Crystal & Symmetry & System & Functional & Remark & Result & experimental value \\
\hline
Be2EuLi2Ge2 & P63/mmc, no. 194 & - & r²SCAN+rVV10 & - & bulk modulus 56 GPa & - \\
HfCrGe & I4/mmm & no spin & r2SCAN & - & energy of formation -0.38 eV per atom & - \\
GeSi2O6 & C2/c, no. 15 & - & PBE & - & volume 14.0 Å³ per atom & - \\
MnVO4 & Cmmm & - & r²SCAN+U & - & states at Fermi level 0.076 per eV per atom & - \\
OsSbP & P21/c, no. 14 & - & r2SCAN & - & shear modulus 121 GPa; Young's modulus 292 GPa & - \\
orthorhombic potassium tetrathioantimonate & - & - & PBE & - & volume 30.8 Å³ per atom & volume = 29.12 Å³/atom (diffraction) \\
AsTe2 & C2, no. 5 & - & r²SCAN+rVV10 & - & energy of formation 0.03 eV per atom & - \\
CuNa3Se2 & P42/mcm, no. 132 & - & r²SCAN+rVV10 & - & energy of formation -0.92 eV per atom & - \\
SnMnF6 & R-3, no. 148 & - & r2SCAN & - & volume 14.4 Å³ per atom & volume = 14.93 Å³/atom (diffraction) \\
Cs4Ag3F8 & I4/mmm & - & PBE & - & largest atomic moment 0.39 μB; magnetisation 0.00 T; lead of parallel spins over the best other order -9 meV per magnetic atom & - \\
GaTiGe & Cmcm, no. 63 & - & r2SCAN & - & volume 15.8 Å³ per atom & - \\
Bi2Ni3S2 & R-3m, no. 166 & - & r²SCAN+rVV10 & - & volume 17.7 Å³ per atom & Bi2Ni3S2 (C2/m): volume = 18.28 Å³/atom (diffraction) \\
In8IrSc2 & P4/mmm, no. 123 & - & r2SCAN & - & energy of formation -0.40 eV per atom & - \\
Ni2PO4F & I41/amd, no. 141 & - & r²SCAN+U & - & net moment 0.00 μB per atom & - \\
dilead silicate & P-421m, no. 113 & - & PBE & - & theoretical least direct gap 2.75 eV & - \\
Ca2NI & P63/mmc, no. 194 & - & r²SCANh & - & volume 22.7 Å³ per atom & - \\
barium lutetium tantalate & Fm-3m, no. 225 & - & an optimally tuned hybrid (PBE-based, with a spin-orbit correction) & - & theoretical excess of the least direct gap over the band gap, by the optimally tuned hybrid 0.00 eV & - \\
PbMn2V2O8(OH)2 & C2/m & - & r²SCAN+rVV10 & - & energy of formation -2.08 eV per atom & - \\
Co3TiHf2As3 & P3m1, no. 156 & - & r2SCAN & - & density 9.61 g/cm³; energy above competing phases 8 meV/atom; cohesive energy 5.29 eV/atom & - \\
Bi4La5KTe2 & P-3m1, no. 164 & - & optB86b-vdW & - & density 6.88 g/cm³; energy above competing phases 3 meV/atom; states at Fermi level 0.06 per eV per atom & - \\
Cu2K3F7 & Immm, no. 71 & - & HSE06 & - & energy of formation -2.39 eV per atom & - \\
bonshtedtite (sodium iron carbonate phosphate) & - & - & r²SCAN+U & - & volume 11.6 Å³ per atom & volume = 11.75 Å³/atom (300 K, diffraction) \\
Hf6Co16Si7 & Fm-3m & - & r2SCAN & - & volume 12.4 Å³ per atom & - \\
Sn4AuRb5 & P-1, no. 2 & - & r2SCAN & - & energy of formation -0.33 eV per atom & - \\
IrFePr2O6 & P21/c, no. 14 & - & r2SCAN & 4f levels left out & theoretical band gap 0.87 eV & - \\
Cu3Y3As4 & R-3m, no. 166 & - & r²SCAN+rVV10 & - & volume 19.3 Å³ per atom & - \\
Pt3TbGe4 & C2/m, no. 12 & - & r2SCAN & - & volume 17.9 Å³ per atom & - \\
BaLi2 & I41/amd, no. 141 & - & r2SCAN & - & volume 39.5 Å³ per atom & - \\
W3Se2Br12 & C2/m, no. 12 & - & HSE06 & - & theoretical least direct gap 1.26 eV & - \\
Mn3NaO6 & P1, no. 1 & - & r2SCAN & the magnetic order is undecided & largest atomic moment 3.86 μB; magnetisation 0.52 T; lead of parallel spins over the best other order -32.5 meV per magnetic atom & - \\
UFeBa2O6 & Fm-3m, no. 225 & - & r²SCAN+U & - & theoretical least direct gap 2.14 eV & - \\
TlK3O3 & C2/m, no. 12 & - & r2SCAN & - & volume 20.3 Å³ per atom & - \\